DFT results

With GW (G₀W₀@PBE), we obtain for HfSSe in P3m1 (+4.5% uniaxial strain along [0001], other dimensions held) a calculated minimum direct band gap of 2.462 eV.

Calculations on a sheet of Bi2ScSbSe2Te4 with DFT-HSE06 yield a calculated minimum direct band gap of 1.671 eV.

When Ga4As3P (alloy, F-43m) is measured, the band gap is 1.72 eV (film, photoluminescence). With HSE06@PBE, we obtain for Ga4As3P in Cm (under biaxial strain of -1% in the (001) plane) a calculated minimum direct band gap of 1.504 eV.

With vdW-DF-cx, we obtain for Na2KS3 in Amm2 a calculated minimum direct band gap of 1.614 eV.

With GLLB-SC, we obtain for W2Mo2S7Se in Pm (ε_[010] = -3%, uniaxial) a calculated minimum direct band gap of 1.661 eV.

Calculations on Sc2HfO5 in Cmc2_1 (ε_[100] = -3.6%, uniaxial) with DFT-r2SCAN yield a calculated minimum direct band gap of 5.490 eV.

When unstrained SbO2 (Pna21) is measured, the band gap is 3.26 eV (powder, UV-vis absorption at room temperature). Calculations on beta-SbO2 in C2/c (ε_[001] = -0.8%, uniaxial) with HSE06@PBE yield a calculated minimum direct band gap of 3.350 eV.

Calculations on GaAlSb2 in P3m1 with GLLB-SC yield a calculated minimum direct band gap of 0.484 eV.

As measured, unstrained TiO2 (anatase, I41/amd) has a smallest direct gap of 3.5 eV. Calculations on anatase TiO2 in I41/amd (+2.4% uniaxial strain along [001]) with DFT (LDA) yield a calculated minimum direct band gap of 2.443 eV.

With DFT-HSE06, we obtain for Ta3Nb3Br16 in Cm (remark: doubtful: the step to a band edge, which was taken from another method's bands, may not hold here) a calculated minimum direct band gap of 0.160 eV.

Calculations on Ca2ZrHfO6 in P4/mmm with DFT-PBE yield a calculated minimum direct band gap of 3.539 eV.

Calculations on AlBNP in P3m1 with HSE06@PBE yield a calculated minimum direct band gap of 2.171 eV.

With PBE0, we obtain for Hg2STe in P3m1 (ε_[0001] = +2%, uniaxial) (remark: doubtful: the run may have ended in a false, metastable or unconverged electronic or spin state) a calculated minimum direct band gap of 0.501 eV.

With HSE06@PBE, we obtain for Cd8SSeTe6 in Pmm2 (under biaxial strain of +1% in the (100) plane) a calculated minimum direct band gap of 1.048 eV.

Calculations on PbSnCSe in R3m with DFT-PBE yield a calculated minimum direct band gap of 0.574 eV.

With SCAN, we obtain for BaSnZr2O6 in I-42m a calculated minimum direct band gap of 3.020 eV.

Calculations on GaAl4BN6 in P3m1 with AM05 yield a calculated minimum direct band gap of 3.589 eV.

Calculations on SnSi9 in Imm2 with DFT-PBEsol (remark: doubtful: the gap is so narrow that the bands may be crossed or inverted) yield a calculated minimum direct band gap of 0.193 eV.

Calculations on Pb6SeS5 in C2/m (+1.5% biaxial strain in (010), no Poisson relaxation) with DFT-PBE yield a calculated minimum direct band gap of 0.570 eV.

Calculations on a sheet of Zr2S2SeTe with DFT-r2SCAN yield a calculated minimum direct band gap of 0.488 eV.

Calculations on 2H-CuAlO2 in P6_3/mmc with PBEsol+D3 yield a calculated minimum direct band gap of 2.581 eV.

With HSEsol, we obtain for Ba3HfTi2O9 in P4mm (under biaxial strain of -3.6% in the (001) plane) a calculated minimum direct band gap of 3.829 eV.

With GW (G₀W₀@PBE), we obtain for W4S5Se3 in Pm a calculated minimum direct band gap of 1.543 eV.

With DFT-r2SCAN, we obtain for AgInCl4 in C2/m (+1.5% biaxial strain in the (100) plane) a calculated minimum direct band gap of 2.237 eV.